| crystal | symmetry | measured | method | remark | average volume per atom [Å3/atom] |
|---|---|---|---|---|---|
| orthorhombic tin monosulfide | Pnma, orthorhombic | volume 24.19 Å³/atom (diffraction) | B3LYP | - | 30.7 |
| ZrCl4 | P2/c | volume 27.82 Å³/atom (diffraction) | PET-OMATPES (a learned potential that was trained on r2SCAN), at its own relaxed structure and not DFT's | - | 29.6 |
| Ir2S3 | Pbcn | - | LAK | - | 16.4 |
| palladium | - | volume 14.75 Å³/atom (diffraction) | rev-vdW-DF2 | - | 15.0 |
| orthorhombic neodymium orthoferrite | - | volume 11.82 Å³/atom (293 K, diffraction) | r2SCAN+D4 | - | 11.8 |
| orthorhombic calcium zirconate | Pnma, orthorhombic | volume 12.87 Å³/atom (diffraction) | optB86b-vdW | - | 12.9 |
| beryllonite (NaBePO4) | P21/c | volume 10.74 Å³/atom (diffraction) | DFT (PBE) | - | 11.1 |
| Cs₂MgGe₃Se₈ | P2₁2₁2₁, orthorhombic | volume 30.95 Å³/atom (293 K, diffraction) | RPBE | it relaxed far from the starting structure | 39.7 |